NaMnAs (P4/nmm), +1.2% biaxial strain in the (110) plane
functional: LDA
largest atomic spin magnetic moment: 3.694 Bohr magnetons
strain energy per atom: 1.786 meV atom⁻¹
average in-plane stress (σxx + σyy)/2 (tensile > 0): 1.072 GPa
expt.: unstrained NaMnAs (tetragonal Cu2Sb-type, P4/nmm): ordered moment = 4 μB (powder, for Mn, neutron diffraction)

Ba2SrV2O7 (I4/mmm)
functional: PBE+U
largest atomic spin magnetic moment: 0.980 Bohr magnetons

Nb2NiO8Sn (C2/m, No. 12), under biaxial strain of +1% in the (001) plane
functional: PBE+U
largest atomic spin magnetic moment: 1.814 Bohr magnetons

As3PRb7V (Pmn21, No. 31)
functional: PBE
largest atomic spin magnetic moment: 0.000 Bohr magnetons

MnO4Pb (P21/c, No. 14)
functional: PBE+U
largest atomic spin magnetic moment: 1.170 Bohr magnetons

Hf3Sn3V2 (P63/mcm, No. 193)
functional: PBE
largest atomic spin magnetic moment: 0.000 Bohr magnetons

Nb3MoO8 (Cmmm)
functional: HSEsol
largest atomic spin magnetic moment: 2.221 Bohr magnetons

HfMn2O6Ti (R3, No. 146)
functional: mBJ
largest atomic spin magnetic moment: 4.589 Bohr magnetons

Ca3NiO9Ru2 (Cmcm, No. 63)
functional: r²SCAN
largest atomic spin magnetic moment: 1.740 Bohr magnetons

Eu2Ge5Rh9Y2 (R-3m, No. 166)
functional: PBE+U
largest atomic spin magnetic moment: 6.710 Bohr magnetons

vanadium dichloride (C2/m, No. 12), under biaxial strain of +2.25% in the (001) plane
functional: optB88-vdW
largest atomic spin magnetic moment: 2.561 Bohr magnetons

B3CMnTi (Pbam, No. 55)
functional: PBE
largest atomic spin magnetic moment: 0.000 Bohr magnetons

Cs3F12RbV2 (P-4m2, No. 115)
functional: PBE+U
largest atomic spin magnetic moment: 0.980 Bohr magnetons

B4Co3Fe3O12 (R3, No. 146)
functional: PBE+U
largest atomic spin magnetic moment: 3.730 Bohr magnetons

Al9CoMg3Si5 (P-62m, No. 189)
functional: PBE
largest atomic spin magnetic moment: 0.000 Bohr magnetons

Fe2O9Tl14 (P3, No. 143)
functional: r²SCAN
largest atomic spin magnetic moment: 3.950 Bohr magnetons

AuO2V (Ama2, No. 40)
functional: PBE+U
largest atomic spin magnetic moment: 1.900 Bohr magnetons

F5Li2Mn (C2/c, No. 15), +1% [010] uniaxial strain
functional: PBEsol
remark: not the ground state
largest atomic spin magnetic moment: 3.155 Bohr magnetons
strain energy per atom: 0.243 meV atom⁻¹
uniaxial stress σ (positive in tension): 0.740 GPa

V3Co2Ni2C7 (Cmcm)
functional: PBE
largest atomic spin magnetic moment: 0.000 Bohr magnetons

KLaMn2O6 (P4/mmm, No. 123), (001)-layered antiferromagnetic order
functional: PBEsol
largest atomic spin magnetic moment: 2.494 Bohr magnetons
energy difference ΔE with respect to the ferromagnetically initialised state: -136.2 meV per Mn atom

AgF6KV (F-43m, No. 216)
functional: HSE06
largest atomic spin magnetic moment: 1.016 Bohr magnetons

Ag2Cu2TeO6 (C2/m)
functional: r²SCAN
largest atomic spin magnetic moment: 0.654 Bohr magnetons

CrFeO3 (R-3), +1.2% uniaxial strain along [0001]
functional: PBE
largest atomic spin magnetic moment: 3.761 Bohr magnetons
strain energy per atom: 0.745 meV atom⁻¹
uniaxial stress σ (positive in tension): 2.186 GPa

Ca2O6RuZr (P4/mmm, No. 123)
functional: AM05
remark: not the ground state; doubtful
largest atomic spin magnetic moment: 0.001 Bohr magnetons